Task: estimate the r²SCAN result for a (001)-oriented surface of zirconium oxide (ZrO₂) [C2/m].
Answer: E_vac − E_VBM 6.77 eV

Q: What does r²SCAN give for TaV₂W₂Si₁₀ [I4/mmm]?
A: The minimum plasma energy ħω_p over all directions is 1.77 eV, the maximum plasma frequency over all directions is 4.07 eV, the a-axis plasma frequency is 4.07 eV, the plasma energy along the b direction is 4.07 eV, the ħω_p,c is 1.77 eV and the r.m.s. velocity on the Fermi surface is 4.97 10⁵ m/s.

Q: What does r2SCAN+rVV10 give for InSb₃S₆ [P2₁/m]?
A: The heat of formation is -0.42 eV per atom.

Q: What does phonons at Γ and the response to a field (r2SCAN) give for Ga₄GeSb₂Te [I4̄2m]?
A: The static relative permittivity supplied to AMSET is 16.8 and the effective energy of the polar optical phonons is 23 meV.

Q: What does r²SCAN give for a (100)-oriented surface of pyrite-type platinum dibismuthide?
A: The surface formation energy is 0.59 J m⁻².

Q: What does r²SCAN give for Ba₂Cu₂ThS₅ [C2/m]?
A: The magnetization M is 0.00 μ_B/atom.

Task: estimate the r2SCAN+rVV10 result for Y5Bi4Te [I4/m].
Answer: cell volume per atom 30.7 Å³ per atom

Task: estimate the r²SCAN result for manganese(II) aluminate spinel.
Answer: incompressibility 200 GPa
In the lab, it shows a bulk modulus of 200 GPa (single crystal, Brillouin scattering).

Task: estimate the r²SCAN result for a (101)-oriented surface of Y₄Ge₂N [I4/mmm].
Answer: surface formation energy 1.03 J m⁻²

Q: What does Slack's formula on r2SCAN's elastic constants give for tetragonal zircon bismuth orthovanadate?
A: The lattice thermal conductivity at 300 K from the Slack model is 1.7 W/(m K).
In experiments on BiVO4 (C2/c), the thermal conductivity is 1.74 W/(m K) (polycrystal, 96% dense, 295 K, laser flash diffusivity with DSC heat capacity).

Q: What does r²SCAN give for Zn2CoTa2O8 [C2/c]?
A: The incompressibility is 154 GPa.

Task: estimate the HSE result for VBO₄ [I4̄].
Answer: calculated band gap 4.50 eV

Task: estimate the Boltzmann equation in r2SCAN+U result for Ti2VO4 [Fdd2].
Answer: r2SCAN+U coherence fraction κC/(κP + κC) at 300 K 4.47 % and mean relative phonon linewidth at 300 K (r2SCAN+U) 1.3 %

Q: What does phonons at Γ and the response to a field (r2SCAN) give for Ag₂BeSiTe₄ [I4̄2m] (temperature: 900, bands: hse06, carriers: holes, doping: 19)?
A: The static relative permittivity supplied to AMSET is 11.6 and the effective energy of the polar optical phonons is 24 meV.

Q: What does GGA-PBEsol give for defect chalcopyrite zinc indium telluride (temperature: 300)?
A: The phonon thermal conductivity κph in the best heat-conducting direction at 300 K (Boltzmann transport, PBEsol functional) is 2.78 W/(m K), the average lattice thermal conductivity of the isotopically pure crystal at 300 K (BTE, PBEsol) is 2.72 W/(m K), the proportion of heat-carrying phonon scattering caused by 4-phonon interactions at 300 K (Peierls-Boltzmann equation, DFT-PBEsol) is 11.0 %, the PBEsol BTE phonon MFP at 50% thermal conductivity accumulation at 300 K is 47.2 nm, the phonon thermal conductivity in the a direction at 300 K from the BTE with PBEsol force constants is 2.78 W/(m K) and the b-axis lattice thermal conductivity κ_lat at 300 K (PBEsol, phonon BTE) is 2.78 W/(m K).
As measured, ZnIn2Te4 (I-4) has a thermal conductivity of 2.1 W/(m K) (300 K).

Task: estimate the r²SCAN result for a (111)-oriented surface of half-Heusler MgCuSn.
Answer: surface formation energy 0.98 J m⁻²

Task: estimate the r2SCAN, with independent particles result for Fe₃Co₄Si [R3̄m].
Answer: imaginary refractive index k of the film at 193 nm 1.66 and n_film(193 nm) 1.74

Task: estimate the r²SCAN result for Ta2CoAl8 [P4/mmm].
Answer: heat of formation -0.26 eV per atom

Task: estimate the DD-r2SCANH with spin-orbit coupling result for monoclinic barium disilicate.
Answer: Eg^dir − Eg (DD-r2SCANH) 0.00 eV

Q: What does optB86b-vdW give for SbI3Br2Cl6 [P-1]?
A: The mass density is 3.71 g/cm³ and the energy relative to competing phases is 16 meV atom⁻¹.

Task: estimate the r2SCAN+rVV10 result for Dy₂(CN₂)NBr [Cmmm].
Answer: incompressibility 98 GPa

Task: estimate the r²SCAN result for a (310)-oriented surface of Ta₈Mo [I4/mmm].
Answer: surface formation energy 2.82 J m⁻²

Q: What does HSE give for pyrite-type CdSe₂ [Pa3̄]?
A: The calculated band gap is 1.50 eV.

Q: What does r2SCAN, for the best-conducting or the mean polarisation give for K₂Ag₂In [Immm]?
A: The ħω_p of the lowest plasmon (most conductive polarisation or polarisation average) is 4.50 eV.

Task: estimate the r2SCAN, with independent particles result for Ag₂Au₃Zn₃ [Immm].
Answer: imaginary refractive index k of the film at 193 nm 1.35 and n_film(193 nm) 1.25

Q: What does r2SCAN+rVV10 give for Ni₂MnTe₃ [P2₁/m]?
A: The ωp,mid/ωp,max (principal values) is 0.65, the flat-surface absorptance averaged over the solar spectrum is 53 %, the T_vis (daylight, 10 nm thick film) is 39 %, the localised surface plasmon Q factor (−ε1/ε2) for 633 nm light is 0.00, the reflectance at 633 nm is 38 % and the reflectance contrast between polarisations at 633 nm is 15 points.

Q: What does r²SCAN give for CrNi6In [P4/mmm]?
A: The calculated band gap is 0.00 eV.

Q: What does r2SCAN+rVV10 give for Th₃Ge₂ [P4/mbm]?
A: The modulus of rigidity is 50 GPa and the tensile modulus is 126 GPa.

Task: estimate the AMSET in r2SCAN with spin-orbit coupling result for zinc-blende beryllium monosulfide (temperature: 300, carriers: holes, doping: 19).
Answer: AMSET thermopower at 300 K for 10¹⁹ cm⁻³ hole doping 357 μV K⁻¹

Q: What does r²SCAN give for Zr5Se4 [I4/m]?
A: The smallest principal value of the phonon-limited resistivity tensor at 300 K is 95.83 μΩ·cm.

Q: What does r²SCAN give for Ca₂HoTaO₆ [P2₁/c]?
A: The heat of formation is -3.49 eV per atom.

Q: What does GGA-PBEsol give for Hf₃Rh [I4̄2m]?
A: The incompressibility is 140 GPa.